How well do first-principles methods describe ABW-type CsCoPO4 (P21/c)?

Volume
- calculated, r2SCAN+U: 16.83 Å³/atom
- experiment: 16.73 Å³/atom (diffraction)